{"compound": "PaN", "space_group": "P63/mmc", "method": "PBEsol", "B_0 [GPa]": 205}
{"compound": "Hf3ZrC3P", "space_group": "Pmmm", "method": "MACE-MPA-0 (machine-learned potential)", "B_0 [GPa]": 203}
{"compound": "SnSiC2", "space_group": "P3m1", "system": "P3m1 order with 38% unlike pairs", "method": "PET-MAD-S 1.6 (machine-learned potential)", "B_0 [GPa]": 173}
{"compound": "La3Pb", "space_group": "Pm-3m", "method": "PBE+D3(BJ)", "B_0 [GPa]": 45}
{"compound": "Rb4HCl3", "space_group": "I4/mmm", "method": "PET-OMat-S (machine-learned potential)", "B_0 [GPa]": 13}
{"compound": "Zr2SSe3", "space_group": "P3m1", "method": "GFN1-xTB (tight binding)", "remark": "doubtful: it relaxed to a cell whose proportions differ from the given one's by over 8%", "B_0 [GPa]": 48}
{"compound": "BaB6", "space_group": "Pm-3m", "method": "PBEsol", "B_0 [GPa]": 151}
{"compound": "HfCo6Ge3Si3", "space_group": "P-6m2", "method": "PET-OMat-S (machine-learned potential)", "B_0 [GPa]": 185}
{"compound": "PbGe9", "space_group": "Imm2", "method": "GFN1-xTB (tight binding)", "B_0 [GPa]": 65}
{"compound": "NaSnP", "space_group": "P6_3mc", "method": "r²SCAN", "B_0 [GPa]": 34}
{"compound": "B3 BeTe", "experiment": "bulk modulus = 66.8 GPa (zinc blende (B3), powder, 300 K)", "method": "PET-OMAD-S (machine-learned potential)", "B_0 [GPa]": 58}
{"compound": "tetragonal SnO", "experiment": "bulk modulus = 35 GPa", "method": "LDA", "B_0 [GPa]": 46}
{"compound": "Cd3SeTe2", "space_group": "P3m1", "method": "PET-OMat-S+D3(BJ) (machine-learned potential)", "B_0 [GPa]": 42}
{"compound": "t-ZrO2", "experiment": "ZrO2 (P21/c): bulk modulus = 187 GPa (single crystal, average of single-crystal elastic constants from Brillouin scattering)", "method": "PBE", "B_0 [GPa]": 168}
{"compound": "RuWO5", "space_group": "Amm2", "method": "PET-OMat-S (machine-learned potential)", "B_0 [GPa]": 186}
{"compound": "rocksalt ZnO", "space_group": "Fm-3m", "experiment": "bulk modulus = 202.5 GPa (powder, 300 K, high-pressure X-ray diffraction)", "method": "optB88-vdW", "B_0 [GPa]": 169}
{"compound": "ZrSi5N8", "space_group": "F-43m", "method": "GFN1-xTB (tight binding)", "B_0 [GPa]": 215}
{"compound": "wurtzite BP", "experiment": "BP (diamond-like, F-43m): bulk modulus = 174 GPa", "method": "r2SCAN+D3(BJ)", "B_0 [GPa]": 173}
{"compound": "B1 LiCl", "experiment": "bulk modulus = 31.68 GPa (NaCl structure, 298 K, from single-crystal elastic constants)", "method": "r2SCAN+rVV10", "B_0 [GPa]": 37}
{"compound": "PdCd2", "space_group": "I4/mcm", "method": "PBEsol", "B_0 [GPa]": 69}
{"compound": "rutile WO2", "space_group": "P42/mnm", "method": "rev-vdW-DF2", "B_0 [GPa]": 299}
{"compound": "InAlO3", "space_group": "R-3c", "method": "MACE-MPA-0 (machine-learned potential)", "B_0 [GPa]": 176}
{"compound": "Al3GaSb2As2", "space_group": "Pmm2", "method": "SevenNet-l3i5 (machine-learned potential)", "B_0 [GPa]": 56}
{"compound": "HfMoS4", "space_group": "P-6m2", "method": "rev-vdW-DF2", "B_0 [GPa]": 56}
{"compound": "PdCo3Si4", "space_group": "R3", "method": "MACE-MPA-0 (machine-learned potential)", "B_0 [GPa]": 223}
{"compound": "LiNa2CuS2", "space_group": "P-6m2", "method": "PBEsol", "B_0 [GPa]": 43}
{"compound": "Mg2HfSiO6", "space_group": "R3", "system": "in the Mg2TiSiO6 lattice", "method": "PBE", "B_0 [GPa]": 191}
{"compound": "GeSiO4", "space_group": "I-4", "method": "PBE", "B_0 [GPa]": 28}
{"compound": "wurtzite AlSb", "experiment": "AlSb (F-43m): bulk modulus = 59.2 GPa", "method": "SCAN", "B_0 [GPa]": 56}
{"compound": "AuMnSb", "space_group": "I-4m2", "method": "SevenNet-0 (machine-learned potential)", "remark": "doubtful", "B_0 [GPa]": 77}
{"compound": "KLaZr2O6", "space_group": "Pmm2", "method": "SevenNet-0 (machine-learned potential)", "B_0 [GPa]": 127}
{"compound": "KGaF4", "space_group": "I-4m2", "method": "PET-MAD-S 1.6 (machine-learned potential)", "B_0 [GPa]": 28}